crystal  symmetry  case  functional  calculated lowest direct bandgap [eV]  observed
monoclinic Sn₂Ge₂SSe₃  Pm, #6  +3% biaxial strain in the (001) plane, other dimensions held  r²SCAN+rVV10  1.395  -
rhombohedral AlBN₂  R3m, #160  +2% biaxial strain in the (0001) plane, other dimensions held  GGA-PBEsol  3.853  -
antimony sulfide  -  2D form, +4.8% uniaxial strain along a shortest lattice vector, other dimensions held  HSE06@PBE  1.338  -
trigonal W₄Se₅Te₃  P3m1, #156  -  PBE+D3(BJ)  0.953  -
trigonal MgZnO₂  P3m1, #156  -1% biaxial strain in the (10-10) plane  HSE06@PBE  3.471  MgZnO2 (alloy, P63mc): band gap 4.5 eV (film)
WAsBr  -  2D form  BLYP  0.676  -
wurtzite SiGe  P6₃mc, #186  -1.2% uniaxial strain along [11-20]  HSE  1.089  -
monoclinic yttrium tantalate  P2₁, #4  +3.38% shear strain between [001] and [010]  PBE0@PBE  5.945  unstrained YTaO4 (C2/c): optical gap 5.0 eV (single crystal, absorption edge from Tauc plots of polarized transmittance)